crystal  space group  system  functional  remark  result  measured
ordered Sc₀.₅Al₀.₅N  P3m1  (0001) in-plane biaxial strain of -3%  DFT-PBEsol  doubtful  conduction-band effective mass 0.83 m_0  -
beta-SiC  -  (110) in-plane biaxial strain of +1.5%  GFN1-xTB (tight binding)  -  conduction-band effective mass 0.44 m_0  unstrained SiC (zincblende, F-43m): electron mass 0.31 m_e
ZnBeSeTe  P3m1  ε_biax = -1.5% in the (0001) plane, all other strains zero  optB86b-vdW+U  -  strain energy 4.774 meV atom⁻¹; average in-plane normal stress (+ tensile, − compressive) -2.319 GPa  -
vacancy-ordered double perovskite SnRb₂Cl₆  -  at p = 2 GPa  DFT-PBEsol  without LO-TO splitting  highest optical phonon frequency at Γ 319 cm^-1  SnRb2Cl6 (Fm-3m): highest zone-centre phonon 318 cm⁻¹ (at room temperature, by Raman spectroscopy, on small crystals)
PtCu3  Pm-3m  -  PW91  -  volume 13 Å³/atom  -
ordered Na₀.₂₅Li₀.₇₅Br  Pm-3m  -  DFT-PBE  -  formation energy -1.6 eV atom⁻¹  -
Sn₂Mg₃S₂  R-3m  -  DFT (r2SCAN)  -  formation energy -0.4 eV atom⁻¹  -
B₂AsSb  P-4m2  (100) in-plane biaxial strain of +2%  HSE06@PBE  -  theoretical E_g 1.2 eV  -
PtS  P42/mmc  -1.5% uniaxial strain along [001]  DFT-PBEsol  -  bulk elastic modulus 154 GPa  -
B3 ZnO  -  (111) in-plane biaxial strain of -1%  DFT-PBE  -  theoretical E_g 0.7 eV  unstrained ZnO (zinc blende, F-43m): band gap 3.27 eV
sphalerite ZnSe  -  (001) in-plane biaxial strain of +2.25%  DFT-PBEsol  -  polycrystalline P-wave velocity 4.319 km/s; polycrystalline shear wave velocity 2.318 km/s; elastic Debye temperature θ_D 272.2 K  unstrained ZnSe (F-43m): longitudinal speed of sound 4.58 km/s, transverse speed of sound 2.46 km/s, Debye temperature 271.7 K (calorimetric, extrapolated to 0 K)
B2NAs  P-4m2  -2% biaxial strain in the (001) plane  DFT (r2SCAN)  -  strain energy 11.56 meV atom⁻¹; average in-plane normal stress (+ tensile, − compressive) -9.817 GPa  -
cubic GaP  -  (001) in-plane biaxial strain of -0.75%  DFT-PBEsol  -  Poisson's ratio (Hill) 0.249; polycrystalline P-wave velocity 6.150 km/s; polycrystalline shear wave velocity 3.555 km/s; elastic Debye temperature θ_D 433.3 K  unstrained GaP (F-43m): Poisson's ratio 0.31 (single crystal), longitudinal speed of sound 6.32 km/s (298 K), transverse speed of sound 3.75 km/s; unstrained GaP (zincblende, F-43m): Debye temperature 450 K (0 K)
ZrHf2C3  P-3m1  on the lattice of ZrTa2C3  DFT-PBE  -  electronic DOS in a window of about ±0.2 eV centered on the Fermi energy 0.138 states/eV per atom  -
Ru2Ge3  I4/mmm  -  DFT (r2SCAN)  -  c13 107.6 GPa; c33 276.2 GPa; c44 57.45 GPa; largest single-site spin moment (m_max) 0.620 μB; Poisson's ratio (Hill) 0.318; polycrystalline P-wave velocity 5.253 km/s  -
HfZr2N3  P-3m1  -  DFT (r2SCAN)  -  bulk resistivity at room temperature 17 μΩ·cm  -
C  R-3m  (0001) in-plane biaxial strain of -1%  rev-vdW-DF2  -  ε_zz (z normal to the (0001) plane) -0.268 %  -
B₂NP  P-4m2  -  PBE0@PBE  -  theoretical minimum direct band gap 2.829 eV  -
Ti₂CS  P6₃/mmc  -  DFT-PBEsol  -  phonon contribution to the basal-plane electrical resistivity at 300 K 13.87 μΩ·cm; c-axis electron-phonon resistivity at 300 K 17.01 μΩ·cm; e-ph coupling constant 0.114; electron mean free path (EMFP) at 300 K 20.59 nm  resistivity 52 μΩ cm (211 MAX phase, 300 K), resistivity 52 μΩ cm (MAX phase, 300 K, residual resistivity ratio 2.3)
CsCl-type CdAg  -  -2.4% [111] uniaxial strain  DFT-PBEsol  -  electronic DOS in a window of about ±0.2 eV centered on the Fermi energy 0.243 states/eV per atom; mean Fermi speed 15.49 10⁵ m/s; isotropically averaged Drude plasma energy 9.272 eV; intraband plasma frequency ω_p (E ∥ ab) 9.230 eV; ω_p ∥ c 9.356 eV; orientation-averaged ρλ product 8.836 10⁻¹⁶ Ω m²  -
GaAl2N3  I4/mmm  -2.25% biaxial strain in the (100) plane, other dimensions held  DFT-PBEsol  doubtful  hole effective mass (harmonic mean over directions) 0.698 m_0  -
BiCs  P4/mmm  -  DFT-PBEsol  without LO-TO splitting  highest optical phonon frequency at Γ 90 cm^-1  -
rock salt NaCl  -  at p = 4 GPa  DFT-PBE  -  volume 20 Å³/atom  NaCl (Fm-3m) at ambient pressure: volume 21.99 Å³/atom (293 K, diffraction)
greenockite (CdS)  -  at p = 4 GPa  DFT-PBE  -  hole effective mass (harmonic mean over directions) 0.351 m_0  CdS (P63mc) at ambient pressure: hole mass 0.8 m_e (300 K)